Computed values

Task: estimate the r²SCAN result for Y7Ni2Te2 in Imm2.
Answer: total magnetic moment per atom 0.1 Bohr magnetons per atom

Q: What does r²SCAN give for TaMnRu2 in P4/mmm, no. 123?
A: The total magnetic moment per atom is 0.0 Bohr magnetons per atom.

Task: estimate the r²SCAN result for Sc3CoIr2Sn3 in P-62m, no. 189.
Answer: total magnetic moment per atom 0.0 Bohr magnetons per atom

Q: What does r2SCAN+U give for Lu2NiMnO6 in P21/c?
A: The total magnetic moment per atom is 0.5 Bohr magnetons per atom.
Measurements on Lu2NiMnO6 (P21/c) find a saturation moment per atom of 0.52 μB (2.5 K, magnetometry).

Task: estimate the r²SCAN result for LaY2Al in Immm, no. 71.
Answer: total magnetic moment per atom 0.0 Bohr magnetons per atom

Task: estimate the r²SCAN result for LaMnAl4 in Pmma, no. 51.
Answer: total magnetic moment per atom 0.0 Bohr magnetons per atom

Q: What does r²SCAN give for V2Co2Pd in P4/mbm, no. 127?
A: The total magnetic moment per atom is 0.0 Bohr magnetons per atom.

Task: estimate the r2SCAN+U result for BiMnInO6 in P-31c, no. 163.
Answer: total magnetic moment per atom 0.0 Bohr magnetons per atom

Q: What does r²SCAN give for LaFeCoC2 in I-4m2, no. 119?
A: The total magnetic moment per atom is 0.0 Bohr magnetons per atom.

Task: estimate the r²SCAN result for Pb4EuSb3O13 in Cm, no. 8.
Answer: total magnetic moment per atom 0.3 Bohr magnetons per atom

Task: estimate the r²SCAN result for Y5Ag in P4/mmm, no. 123.
Answer: total magnetic moment per atom 0.1 Bohr magnetons per atom

Task: estimate the r²SCAN result for Ni2AuSe4 in P-1, no. 2.
Answer: total magnetic moment per atom 0.0 Bohr magnetons per atom